Formula; Symmetry; System; Method; Remark; Result; measured
LiNi4Sb; F-43m; -; PET-OMat-S (machine-learned potential); -; lowest optical phonon frequency at Γ (imaginary shown as negative) -45.63 cm-1; -
PtTiNb2S8; P3m1; -; r²SCAN+D3(BJ); -; lowest optical phonon frequency at Γ (imaginary shown as negative) 21.89 cm-1; -
ordered Ga0.5In0.5As0.5Sb0.5; P3m1; +1.5% (11-20) biaxial strain, out-of-plane dimension fixed; PET-MAD-S 1.6 (machine-learned potential); -; lowest optical phonon frequency at Γ (imaginary shown as negative) 27.37 cm-1; -
GaAl3N3P; Amm2; -; r²SCAN; -; lowest optical phonon frequency at Γ (imaginary shown as negative) 116.3 cm-1; -
TaVNi6; Cmmm; +1% uniaxial strain along [100]; GGA-PBEsol; -; lowest optical phonon frequency at Γ (imaginary shown as negative) 115.4 cm-1; -
ordered HfAuIn0.25Ga0.75; P-43m; at 2 gigapascals; GGA-PBEsol; -; lowest optical phonon frequency at Γ (imaginary shown as negative) 81.76 cm-1; -
COSe; R3m; -; PBEsol+D3; doubtful: it relaxed to a cell whose proportions differ from the given one's by over 8%; lowest optical phonon frequency at Γ (imaginary shown as negative) 114.6 cm-1; -
AgCuGa2Se4; I-42m; -; BEEF-vdW; -; lowest optical phonon frequency at Γ (imaginary shown as negative) 38.65 cm-1; -
LaAlO3 (lanthanum aluminate); Imma; -; r²SCAN+D3(BJ)-ATM; -; "lowest optical phonon frequency at Γ (imaginary shown as negative) 13.92 cm-1; average ε_∞ 4.403; n_∞ (orientational average) 2.098"; "LaAlO3 (R-3c): refractive index = 2 (at 1240 nm, spectroscopic ellipsometry); LaAlO3 (perovskite, R-3c): electronic permittivity = 4.51 (single crystal, FTIR reflectivity with factorized TO-LO fit)"
K2Na2HgAs2; R-3m; -; LDA; -; lowest optical phonon frequency at Γ (imaginary shown as negative) 29.73 cm-1; -
BiSeO; I4/mmm; -; GGA-PBEsol; -; lowest optical phonon frequency at Γ (imaginary shown as negative) 52.33 cm-1; -
D023 Pd3In; -; +2% uniaxial deformation along [001]; PET-OMat-S (machine-learned potential); -; lowest optical phonon frequency at Γ (imaginary shown as negative) 90.82 cm-1; -
NaGeSb; P6_3mc; (0001)-plane biaxial strain: -1%; GGA-PBEsol; -; lowest optical phonon frequency at Γ (imaginary shown as negative) 31.72 cm-1; -
ordered Cd0.8Zn0.2Te; I-4m2; -; PET-OMAD-S (machine-learned potential); -; "lowest optical phonon frequency at Γ (imaginary shown as negative) 30.63 cm-1; lattice thermal conductivity at 300 K, averaged over x, y and z 4.408 W m⁻¹ K⁻¹; phonon thermal conductivity perpendicular to the c-axis at 300 K 4.813 W m⁻¹ K⁻¹; directionally averaged lattice thermal conductivity at 300 K without isotope scattering 4.472 W m⁻¹ K⁻¹"; -
LaPdCu2; R3m; -; SevenNet-l3i5 (machine-learned potential); -; lowest optical phonon frequency at Γ (imaginary shown as negative) 72.22 cm-1; -
RbCaH2F; P4/mmm; -0.8% uniaxial deformation along [100]; N12; -; "lowest optical phonon frequency at Γ (imaginary shown as negative) 67.53 cm-1; average ε_∞ 2.752; n_∞ (orientational average) 1.659"; -